1. Rh$_{2}$Cu$_{3}$Pt$_{3}$ in C222, no. 21: GGA-PBEsol V/N 13.4 Å^3/atom
2. W$_{3}$Ni in Pm-3n, no. 223: PET-OMat-S (machine-learned potential) V/N 14.9 Å^3/atom
3. Ti2PbN in #166: PET-MAD-S 1.6 (machine-learned potential) V/N 15.4 Å^3/atom
4. In2Al3As3Sb2 in Imm2: r²SCAN V/N 27.5 Å^3/atom
5. Mg7MnO8 in P4/mmm, +1% uniaxial strain along [110]: rigid-ion Morse (force field) V/N 9.8 Å^3/atom
6. Mn3NP in Cmcm, no spin: r2SCAN+rVV10 V/N 9.7 Å^3/atom
7. antiperovskite Ca$_{3}$SnO in Pm-3m, no. 221, 0.5 GPa: GGA-PBEsol V/N 21.6 Å^3/atom [observed: Ca3SnO (Pm-3m) at ambient pressure: volume 22.59 Å³/atom (diffraction)]
8. LuPd$_{3}$B in Pm-3m, no. 221: HISS V/N 15.4 Å^3/atom [observed: volume 13.68 Å³/atom (diffraction)]
9. KGeBiI$_{6}$ in P312, no. 149: GGA-PBEsol V/N 43.3 Å^3/atom
10. YCr$_{3}$Ni$_{2}$ in P6/mmm, no. 191: PET-OMat-S (machine-learned potential) V/N 14.4 Å^3/atom
11. Hg$_{3}$TeSe$_{2}$ in Cmc2$_{1}$, no. 36, -1% [001] uniaxial strain: GGA-PBEsol V/N 30.7 Å^3/atom
12. NiAu$_{8}$ in I4/mmm, no. 139, +2% [100] uniaxial strain: PET-OMat-S (machine-learned potential) V/N 17.2 Å^3/atom